Simulation summary

Compound & Space group & Case & Theory & Remark & Result & experiment \\
\hline
YCrPt$_{6}$ & P4/mmm, #123 & neutral vacancy on the platinum sublattice (next to 4 Cr and 8 Pt), 32-atom cell, from the pure elements & MACE-MPA-0 (machine-learned potential) & - & E$_{form}$ 1.57 eV & - \\
Cd$_{2}$OS & Cm, #8 & (010) surface, 9.7 Å film & hybrid DFT (HSE06) & - & theoretical minimum direct band gap 1.988 eV & - \\
In$_{4}$GaAl$_{2}$P$_{7}$ & Imm2, #44 & neutral vacancy on the aluminum sublattice (site 1 of 2), 28-atom cell & hybrid DFT (HSE06) & - & theoretical maximum bandgap in the neighbourhood of the Fermi energy 0.390 eV; theoretical electronic gap between occupied and empty levels 0.390 eV; M$_{tot}$ per cell 1 μB; maximum site-projected spin moment 0.204 μB & - \\
Mg$_{3}$Cd$_{3}$S$_{4}$Te$_{2}$ & P3m1, #156 & - & DFT (PBEsol) & - & theoretical electronic gap between occupied and empty levels 0.036 eV & - \\
FeCo$_{4}$Ga$_{5}$ & P4/mmm, #123 & (110) surface, 8.0 Å film & DFT (PBEsol) & - & surface energy per unit area 1.71 J m⁻² & - \\
FeCr$_{2}$O$_{4}$ & Cmcm, #63 & neutral antisite chromium on the iron sublattice, 42-atom cell & OFR2 & - & theoretical maximum bandgap in the neighbourhood of the Fermi energy 0.407 eV; theoretical electronic gap between occupied and empty levels 0.000 eV & undoped FeCr2O4 (Fddd): band gap 2.5 eV (single crystal, 10 K, optical conductivity onset from reflectivity) \\
Cd$_{4}$HgS$_{4}$Se & R3m, #160 & (11$\bar{2}$0) surface, 8.3 Å film & DFT (r2SCAN) & - & valence band maximum below the vacuum level 6.08 eV & - \\
CaRu$_{2}$O$_{6}$ & P$\bar{3}$1m, #162 & neutral antisite calcium on the ruthenium sublattice, 27-atom cell & DFT (PBEsol) & doubtful & M$_{tot}$ per cell 0.151 μB; maximum site-projected spin moment 0.935 μB & - \\
CuAsO$_{2}$ & P$\bar{1}$, #2 & 2D sheet, 2 layers & LDA+U & - & m$_{h}$* (harmonic average over directions) 0.882 m0 & - \\
ZrCo4Au & F-43m & - & DFT (r2SCAN) & - & density of states N(E) averaged over approximately E$_{F}$ ± 0.4 eV 0.992 states/eV per atom; spin polarisation in the vicinity of the Fermi level -55.74 %; maximum site-projected spin moment 1.820 μB & - \\
Sc$_{2}$Sb$_{2}$SeS$_{5}$ & Pm, #6 & - & r²SCAN+D3(BJ) & - & heat of formation -1.27 eV/atom & - \\
W$_{3}$Al$_{8}$ & C2/m, #12 & - & DFT (PBEsol) & - & density of states N(E) averaged over approximately E$_{F}$ ± 0.4 eV 0.212 states/eV per atom & - \\
chalcopyrite AgInTe$_{2}$ & - & - & DFT (r2SCAN) & - & V/N 34.1 Å³ per atom & volume 33.02 Å³/atom (diffraction) \\
Ti$_{2}$V$_{2}$Mn & I4/mmm, #139 & (110) surface, 8.5 Å film & optB86b-vdW & doubtful: it includes the strain energy of another functional's geometry & surface energy per unit area 2.56 J m⁻² & - \\
CoPt2 & P-62m & (10-10) surface, 12.6 Å film & DFT (r2SCAN) & - & surface energy per unit area 1.78 J m⁻² & - \\
ordered TaW$_{0.2}$Mo$_{0.8}$ & P4/mmm, #123 & - & DFT (r2SCAN) & - & unit-cell edge length a 3.218 Å; unit-cell parameter c 16.09 Å; mass density 14.68 g/cm3; average nearest-neighbor distance 2.784 Å; smallest interatomic separation 2.782 Å & - \\